DFT results

Task: estimate the r²SCAN result for cubic double perovskite strontium aluminum tantalate.
Answer: lowest q = 0 optical phonon frequency ν_opt (minus sign if imaginary) 47.21 cm-1

Task: estimate the PET-MAD-S 1.6 (machine-learned potential) result for V₂HfBaO₈ in P3̄m1 (+2% equibiaxial strain in (101̄0), other strain components zero).
Answer: strain energy per atom 6.163 meV atom⁻¹ and average in-plane stress (σ_xx + σ_yy)/2 (tensile > 0) 2.841 GPa

Task: estimate the GGA-PBEsol result for Mg2AlGa3O8 in R-3m (remark: without LO-TO splitting).
Answer: ω_max(Γ) 692 cm-1

Q: What does MACE-MPA-0+D3(BJ) (machine-learned potential) give for As₂Se₃ (arsenic triselenide) in C2/m (uniaxial strain ε = -1% along [010]) (remark: without LO-TO splitting)?
A: The ω_max(Γ) is 243 cm-1.

Task: estimate the r²SCAN result for BeCu2GeSeS3 in Cm.
Answer: formation energy per atom -0.56 eV atom⁻¹

Experimentally, In3Al2P5 (alloy, P63mc) has a band gap of 2.23 eV (nanostructure, 300 K, photoluminescence).
Task: estimate the rev-vdW-DF2 result for In3Al2P5 in I-4m2.
Answer: calculated band gap E_g 1.20 eV

Task: estimate the DFT-LDA result for In2GaAsSb2 in P-4m2 (at 4 GPa).
Answer: mean atomic volume 27.8 A^3/atom

Q: What does DFT-LDA give for PtNiSi4 in R-3m?
A: The average DOS within approximately ±0.2 eV of the Fermi level is 0.317 states/eV per atom.

Task: estimate the HSEsol result for Ag₄Hf₄Sc₃Y in Cm.
Answer: average DOS within approximately ±0.4 eV of the Fermi level 0.611 states/eV per atom and E_mix (ref. ScHfAg and YHfAg, both Cmcm) 7.668 meV atom⁻¹

Task: estimate the GGA-PBEsol result for Zn₂MgSe₃ in P3m1.
Answer: static ε_r 9.3

Q: What does r²SCAN give for MgBi2O6 in P42/mnm (+2% uniaxial strain along [001])?
A: The mean atomic volume is 12.8 A^3/atom.

Task: estimate the TPSS result for PdWHf₂ in P4/mmm.
Answer: average DOS within approximately ±0.2 eV of the Fermi level 0.676 states/eV per atom and average v_F 4.443 10⁵ m/s

Q: What does vdW-DF-cx give for Bi₃SbSe₃Te₃ in R3m (remark: doubtful: it includes the strain energy of another functional's geometry)?
A: The formation energy per atom is -0.30 eV atom⁻¹.

Q: What does r2SCAN+D3(BJ)-ATM give for Sr₄SbCl₅ in Immm?
A: The mean atomic volume is 32.2 A^3/atom.

Q: What does r²SCAN give for Ca3AlGa2Si2NbO14 in C2 (+1% uniaxial strain along [100])?
A: The lattice constant a is 14.13 Å, the unit-cell edge length b is 8.033 Å, the length of lattice vector c is 4.946 Å, the ρ is 3.903 g/cm^3, the ⟨d_NN⟩ is 1.807 Å and the shortest Ga–neighbor distance in the first coordination shell is 1.831 Å.

Q: What does WC give for AuAsO₄ in I4̄?
A: The calculated lowest direct band-gap energy E_dir is 2.168 eV.

Task: estimate the r²SCAN result for LiZrNO in P-6m2.
Answer: mean atomic volume 12.2 A^3/atom

Task: estimate the PET-MAD-S 1.6 (machine-learned potential) result for Ba3Hf2TiP6 in C2/m.
Answer: formation energy per atom -1.27 eV atom⁻¹

Q: What does r2SCAN+rVV10 give for Ni₄TeS₃ in Pm?
A: The mean atomic volume is 17.1 A^3/atom.

Q: What does PET-OMAD-S (machine-learned potential) give for V3Mo2 in Fmmm?
A: The highest phonon frequency at q = 0 for the cell used in the calculation is 278.6 cm-1.

Q: What does r²SCAN give for Mg₃RbCs₂H₉ in R3̄m (uniaxial strain ε = -2% along [112̄0])?
A: The strain energy per atom is 0.982 meV atom⁻¹ and the uniaxial stress σ (positive in tension) is -0.987 GPa.

Task: estimate the PET-MAD-S 1.6 (machine-learned potential) result for CdZnSSe in P3m1 (-2.4% biaxial strain in the (0001) plane) (remark: without LO-TO splitting).
Answer: ω_max(Γ) 343 cm-1

Q: What does r²SCAN give for Mg₃Te₂Cl₂ in I2₁3?
A: The ρ is 3.733 g/cm^3, the ⟨d_NN⟩ is 2.598 Å, the lattice constant a is 8.921 Å and the mean bond length between the Mg site and its 4 nearest neighbours is 2.686 Å.

Task: estimate the GGA-PBEsol result for Cs₆OTe₂ in P3̄m1.
Answer: calculated band gap E_g 1.81 eV

Q: What does r²SCAN give for NbLi₃Te₄ in P4̄3m (remark: without LO-TO splitting)?
A: The ω_max(Γ) is 361 cm-1.

Task: estimate the HSEsol result for SnCu₄GeS₆ in Cm (ε_biax = +2% in the (100) plane).
Answer: calculated band gap E_g 0.48 eV

Q: What does r²SCAN give for CuMnSr₄O₆ in C2/m?
A: The ρ is 5.339 g/cm^3, the ⟨d_NN⟩ is 2.113 Å, the lattice constant a is 5.299 Å, the unit-cell edge length b is 12.61 Å, the length of lattice vector c is 5.298 Å and the conventional unit cell angle β is 96.98 degrees.

Task: estimate the GGA-PBEsol result for AlIn₃Sc₂N₆ in C2/m.
Answer: harmonic mean of the directional hole effective masses 0.474 mₑ, G_VRH 115.3 GPa, isotropic Young's modulus in the Voigt–Reuss–Hill (VRH) scheme 289.6 GPa, VRH Poisson's ratio 0.256 and longitudinal sound speed in the polycrystalline material 7.288 km/s

Task: estimate the HSE result for Ba2AuTlO4 in P4/mmm (remark: doubtful: it includes the strain energy of another functional's geometry).
Answer: formation energy per atom -1.58 eV atom⁻¹

Task: estimate the GGA-PBEsol result for AlAgNiZr in P6̄m2.
Answer: elastic stiffness coefficient c33 262.2 GPa, elastic stiffness coefficient c44 55.85 GPa, VRH Poisson's ratio 0.310, longitudinal sound speed in the polycrystalline material 5.523 km/s, v_t (polycrystal) 2.897 km/s and Debye temperature from elastic constants 381.4 K

Q: What does GGA-PBEsol give for VK₂Br₃F in Immm (at the lattice parameters of K₂VCl₃F)?
A: The calculated band gap E_g is 0.00 eV.

Q: What does HSE give for IrBaSiO₆ in P312 (uniaxial strain ε = -1% along [112̄0]) (remark: doubtful)?
A: The calculated band gap E_g is 0.97 eV.